rhombohedral Bi (R3̄m, rhombohedral) was studied in r2SCAN+D4, where its lattice constant a equals 4.521 Å and its lattice constant c equals 12.180 Å. When Bi (R-3m) is measured, a = 4.55, c = 11.862 Å (α, rhombohedral, hexagonal axes). wurtzite CdS was studied in AM05, where its lattice constant a equals 4.137 Å and its lattice constant c equals 6.730 Å. In experiments on it, a = 4.135 Å (300 K). Within hybrid DFT (HSE06), ZnMoO₄ (P1̄, triclinic) is found to have a lattice constant a of 6.983 Å, a lattice constant b of 8.393 Å, a lattice constant c of 9.789 Å, a cell angle α of 97.33 degrees, a cell angle β of 106.63 degrees and a cell angle γ of 101.93 degrees. Within MS2, CaTa₄O₁₁ (P6₃22, hexagonal) is found to have a lattice constant a of 6.208 Å and a lattice constant c of 12.284 Å. When it is measured, a = 6.213, c = 12.265 Å (diffraction). NaCeP₂Se₆ (P2₁/c, monoclinic) was studied in revPBE, where its lattice constant a equals 12.983 Å, its lattice constant b equals 7.932 Å, its lattice constant c equals 11.985 Å and its cell angle β equals 113.76 degrees. Within r2SCAN+D4, Eu₃S₄ (I4̄3d, cubic) is found to have a lattice constant a of 8.544 Å. Measurements on Eu3S4 (I-43d) find a = 8.537 Å (Th3P4 type). Within hybrid DFT (HSE06), Ti₄O₇ (P1̄, triclinic) is found to have a lattice constant a of 5.596 Å, a lattice constant b of 6.984 Å, a lattice constant c of 7.081 Å, a cell angle α of 64.29 degrees, a cell angle β of 71.42 degrees and a cell angle γ of 75.62 degrees. When it is measured, a = 5.593 Å (X-ray diffraction, on the paper's own axes). Heusler Ni2VSn (Fm-3m) was studied in vdW-DF-cx, where its lattice constant a equals 5.981 Å. Experiment gives it a = 6.04 Å (L2_1).